formula, symmetry, case, theory, remark, result, experiment
ScSI, R-3m, on the lattice of YSI, rev-vdW-DF2, -, computed Eg^dir 1.992 eV, -
MgTl2SiSe4, "I-42m, No. 121", -, HSE06, -, computed Eg^dir 1.278 eV; hole effective mass mh* harmonically averaged over directions 0.581 m_e, -
Zn5S2Se2Te, R3m, -, LDA, -, formation energy from the elements -0.7 eV per atom, -
zinc-blende GaSb, "F-43m, No. 216", at a pressure of 1.5 GPa, B3PW91, -, computed Eg^dir 1.175 eV, "GaSb (zincblende, F-43m) at ambient pressure: band gap = 0.81 eV (4 K)"
Ir2RhNi, "I-4m2, No. 119", -, r2SCAN+rVV10, -, density of states N(E) averaged over approximately EF ± 0.2 eV 1.148 states/eV per atom; Fermi velocity averaged over the Fermi surface 3.763 10⁵ m/s, -
Sr2Mg3CdIn2Sn2, "C2, No. 5", -, PET-OMAD-S (machine-learned potential), -, incompressibility 40 GPa, -
Hf2TaSn, "Ama2, No. 40", -, PET-OMat-S (machine-learned potential), -, G_Hill 32.00 GPa; VRH Young's modulus 88.15 GPa; highest phonon frequency at q = 0 for the cell used in the calculation 203.6 cm⁻¹; mixing energy relative to Hf3Sn and Ta3Sn in the Pm-3n structure 24.08 meV atom⁻¹; ν_VRH 0.378; isotropic aggregate VP 3.517 km s⁻¹, -
Y2B, R-3m, -, LDA, -, density of states N(E) averaged over approximately EF ± 0.2 eV 1.772 states/eV per atom; Fermi velocity averaged over the Fermi surface 1.793 10⁵ m/s, -
ReSSe, C2/m, -, HSE06, -, computed E_gap 0.0 eV, "ReSSe (alloy, P-1): optical gap = 1.39 eV (exciton peak in optical absorption)"
YPtSb, F-43m, -2.25% uniaxial strain along [111], r²SCAN, -, computed E_gap 0.4 eV, unstrained YPtSb (F-43m): band gap = 0.16 eV (high-temperature resistivity)
CdHgZn4S2Te4, C222, -, r2SCAN+D3(BJ), doubtful: it includes the strain energy of another functional's geometry, mixing energy relative to CdZn2STe2 and HgZn2STe2 in the I-4m2 structure -0.013 meV atom⁻¹, -
MgFeO2, "P4/mmm, No. 123", -, GGA-PBEsol, without LO-TO splitting, highest-frequency Γ mode without LO–TO splitting 450 cm⁻¹, -
CaF2, "Fm-3m, No. 225", -1% uniaxial deformation along [110], GGA-PBEsol, -, computed E_gap 7.3 eV, unstrained CaF2 (Fm-3m): band gap = 12.1 eV (bulk)
Hg3ZnTe4, I-42m, -, Stillinger-Weber (force field), -, single-crystal elastic constant C44 18.89 GPa; ν_VRH 0.343; isotropic aggregate VP 2.944 km s⁻¹; S-wave velocity of the polycrystalline material 1.440 km s⁻¹; Debye temperature from elastic wave velocities 151.2 K, -
GaBNP, "P3m1, No. 156", -, PET-OMAD-S (machine-learned potential), without LO-TO splitting, highest-frequency Γ mode without LO–TO splitting 1036 cm⁻¹, -
SrPt2SiAl, "I-4m2, No. 119", -, HSE03, -, density of states N(E) averaged over approximately EF ± 0.2 eV 0.433 states/eV per atom, -
Cd2ZnSe3, "Imm2, No. 44", -, mBEEF, -, V/N 27 Å3/atom, -
TiNb5C3, "R3, No. 146", -, r2SCAN+SOC, -, density of states N(E) averaged over approximately EF ± 0.2 eV 0.563 states/eV per atom, -
BaSr3Hg4In4, "Pm, No. 6", -, GGA-PBEsol, without LO-TO splitting, highest-frequency Γ mode without LO–TO splitting 140 cm⁻¹, -
NbNi2Ga, P4/mmm, -, HSE06, doubtful: it includes the strain energy of another functional's geometry, formation energy from the elements -0.3 eV per atom, -
RbNaMgO2, C2/c, at 5 GPa, MVS, -, computed E_gap 4.3 eV, -
Be2Al2Si2P5N, "P1, No. 1", -2.4% uniaxial deformation along [100], HSE06, -, computed E_gap 1.5 eV, -
scheelite SrWO4, -, -, RPA@r2SCAN, doubtful: it includes the strain energy of another functional's geometry, formation energy from the elements -2.8 eV per atom, "formation enthalpy = -1639.7 kJ/mol (tetragonal, 298 K)"
PdNiSi2, "P4/mmm, No. 123", -, WC, -, density of states N(E) averaged over approximately EF ± 0.2 eV 0.382 states/eV per atom; Fermi velocity averaged over the Fermi surface 6.313 10⁵ m/s, -
Se2S, C2, "+2.4% biaxial strain in the (010) plane, other dimensions held", rev-vdW-DF2, -, "E(ε) − E(0) 6.519 meV atom⁻¹; average in-plane normal stress (+ tensile, − compressive) 1.743 GPa", -
LaYAgZn, "F-43m, No. 216", -, GGA-PBEsol, -, single-crystal elastic constant C44 32.39 GPa; polarization-averaged intraband plasma energy 3.676 eV; directionally averaged resistivity–mean free path product 15.19 10⁻¹⁶ Ω m²; ν_VRH 0.332; isotropic aggregate VP 3.698 km s⁻¹; S-wave velocity of the polycrystalline material 1.855 km s⁻¹, -
Pd5Sn7, I4mm, -, r2SCAN+rVV10, -, density of states N(E) averaged over approximately EF ± 0.4 eV 0.349 states/eV per atom, -
MgGeAs2, "I-42d, No. 122", at a pressure of 1.5 GPa, HSE06, -, unit-cell edge length a 5.927 Å; unit cell dimension c 10.99 Å; D_calc 4.245 g/cm^3; mean NN distance 2.465 Å, -
SrGaN, "P4/nmm, No. 129", -3% uniaxial deformation along [100], MACE-MPA-0 (machine-learned potential), -, "E(ε) − E(0) 4.177 meV atom⁻¹; σ (uniaxial, tension positive) -2.330 GPa", -
Ir2MnGa, "P4/mmm, No. 123", -, mBEEF, -, formation energy from the elements -0.4 eV per atom, -
Ga2Al2TeS3Se2, P1, -, MACE-MPA-0 (machine-learned potential), -, incompressibility 29 GPa, -
Pt3Mg, Pm-3m, -, GGA-PBEsol, -, formation energy from the elements -0.6 eV per atom, "formation enthalpy = -178 kJ/mol, or -0.461 eV per atom (at 298 K, by solution calorimetry)"